First-principles data

Formula & Symmetry & System & Theory & Remark & Result & experiment \\
\hline
wurtzite ZnS & P63mc & - & GGA-PBE & - & shear modulus (Hill average) 25.19 GPa; Young's modulus (Hill average) 66.66 GPa; elastic constant C11 100.7 GPa; elastic constant C12 48.76 GPa; elastic constant C13 37.23 GPa & shear modulus = 33.3 GPa (single crystal), Young's modulus = 87.3 GPa (single crystal), C11 = 131.2 GPa, C12 = 60 GPa (single crystal, ultrasonic), C13 = 45 GPa (wurtzite (2H), single crystal, 298 K) \\
ordered HgS0.5Se0.5 & R3m & in the Cd2SSe lattice & Stillinger-Weber (force field) & without LO-TO splitting & top optical phonon 343 cm⁻¹ & - \\
Zr2VSe6 & - & sheet & HSE & - & theoretical band gap 0.00 eV & - \\
NiCo2PtB4 & Pm & - & GGA-PBEsol & - & energy of formation -0.27 eV per atom & - \\
ordered Si0.5Ge0.5 & P63/mmc & - & GGA-PBE & - & density 4.559 g/cm³; mean distance to the nearest neighbour 2.641 Å; lattice constant a 3.825 Å; lattice constant c 5.789 Å; shortest distance from Si to another atom 2.641 Å & - \\
boron subphosphide & R-3m & under uniaxial strain of -0.5% in the [0001] direction & GGA-PBE & - & volume 8.7 Å³ per atom & - \\
Hf3ZrTiN5 & Imm2 & +4.5% shear strain between [010] and [100] & GGA-PBE & - & density of states within about 0.2 eV of the Fermi level 0.345 states/eV per atom; energy relative to the unstrained cell 9.184 meV/atom; shear stress 5.828 GPa & - \\
ZnSiPBi & R3m & at 1 GPa & AM05 & - & theoretical band gap 0.00 eV & - \\
delta-tungsten mononitride & - & under biaxial strain of +2% in the (0001) plane & CHGNet 0.3.0 (machine-learned potential) & - & energy relative to the unstrained cell 8.706 meV/atom; mean in-plane stress, positive in tension 6.124 GPa & - \\
FeAgBO3 & P-1 & - & r²SCAN & - & net moment 0.00 μB per atom & - \\
rocksalt scandium nitride & - & under biaxial strain of +3.6% in the (001) plane & WC & - & energy relative to the unstrained cell 37.74 meV/atom; mean in-plane stress, positive in tension 13.67 GPa & - \\
TiNb2TaC4 & P2/m & +4.5% uniaxial strain along [100] & MACE-MPA-0 (machine-learned potential) & - & volume 11.3 Å³ per atom & - \\